Simulation summary

Calculations on Co2Ni6Cu2H5 (P-3m1) with DFT-PBEsol (remark: the magnetic order is undecided) yield a magnetic moment of 0.00 μB per atom.
Calculations on monoclinic Tl5Y3S12 (C2/m) with DFT (r2SCAN) yield a gain of a spin spiral over the lowest collinear order of 0.0 meV per magnetic atom, a twist of the spin spiral of 0 ° per nm and an angle from collinear of the spiral's nearest spins that turn of 0.00 °.
With DFT (r2SCAN), we obtain for triclinic AlNb3O6 (P1) a formation energy of -2.62 eV per atom.
As measured, BeSiN2 (Pna21) has a volume of 8.36 Å³/atom (diffraction). Calculations on wurtzite-derived BeSiN2 with DFT (r2SCAN) yield a volume of 8.3 Å³ per atom.
Calculations on Ta2Ir5Si (P4/mbm) (no spin) with DFT (r2SCAN) yield a density of 18.77 g/cm³, a cohesive energy of 7.67 eV/atom and a states at Fermi level of 0.374 per eV per atom.
Calculations on trigonal VSi6C6HS2 (P3m1) with DFT (r2SCAN) yield a density of 3.13 g/cm³, an energy above competing phases of 62 meV/atom, a cohesive energy of 5.82 eV/atom and a states at Fermi level of 0.07 per eV per atom.
As measured, S (α, orthorhombic, Fddd) has a density of 2 g/cm³. Calculations on orthorhombic S (I222) with rev-vdW-DF2 yield a density of 2.00 g/cm³ and an energy above competing phases of 14 meV/atom.
With the learned potential PET-MAD, at its own relaxed structure and not DFT's, we obtain for monoclinic Nb5N4 (C2) a volume in a learned potential, at its own relaxed structure of 12.51 Å³ per atom, a formation energy in a learned potential, at its own relaxed structures of -1.103 eV per atom and an energy above rivals in a learned potential, at its own relaxed structures of 130 meV per atom.
Calculations on rhombohedral ordered Ba0.4Ca0.6O (R-3m) with DFT (r2SCAN) yield a density of 4.85 g/cm³, an energy above competing phases of 69 meV/atom and a cohesive energy of 5.42 eV/atom.
Calculations on trigonal Sc3HO2S2 (P3m1) with r2SCAN+rVV10 yield a density of 3.69 g/cm³, an energy above competing phases of 13 meV/atom and a cohesive energy of 6.07 eV/atom.
Calculations on orthorhombic Co5AlSi2 (Immm) with DFT-PBEsol yield a shear modulus of 93 GPa and a Young's modulus of 245 GPa.
With DFT (r2SCAN), we obtain for Co3Tl4In3 (Im-3m) a density of 10.35 g/cm³, a cohesive energy of 2.74 eV/atom and a states at Fermi level of 0.361 per eV per atom.
With r2SCAN+U, we obtain for NiIn2GeO6 (P-3c1) a computed least direct gap of 2.43 eV.
Calculations on the (110) surface of CrCl (I4/mmm) with DFT (r2SCAN) (remark: perhaps lowered by a distortion) yield a surface energy of 0.16 J/m².
With DFT (r2SCAN), we obtain for hexagonal Mo3N (P6_322) a density of 9.55 g/cm³, a cohesive energy of 5.63 eV/atom and a states at Fermi level of 0.663 per eV per atom.
Calculations on monoclinic Ta4N (C2/c) with DFT (r2SCAN) yield a volume of 15.5 Å³ per atom.
With r2SCAN+U, we obtain for monoclinic Cs4AgCu4ZnHf2F24 (C2/m) a volume of 17.3 Å³ per atom.
With DFT (r2SCAN), we obtain for orthorhombic Cu2Ga5O2N (Cmm2) a volume of 13.3 Å³ per atom.
With DFT (r2SCAN), we obtain for the (100) surface plane of tetragonal LaFe4Ga8 (I4/mmm) a surface energy of 1.03 J/m².
Calculations on CsCl-type TiFe with DFT (r2SCAN) yield a bulk modulus of 207 GPa.
Calculations on Mn2RuP (P4/mmm) with DFT (r2SCAN) yield a density of 7.79 g/cm³, an energy above competing phases of 253 meV/atom, a cohesive energy of 4.30 eV/atom and a states at Fermi level of 0.56 per eV per atom.
With r2SCAN+rVV10, we obtain for monoclinic Na3LuBr6 (C2/m) (nonmagnetic calculation) a volume of 28.9 Å³ per atom.
Calculations on rhombohedral CdSn2As2 (R3m) with r2SCAN+rVV10 yield a computed band gap of 0.00 eV.
Calculations on tetragonal Cr3O4 (I4_1/amd) with r2SCANh yield a computed band gap of 2.12 eV.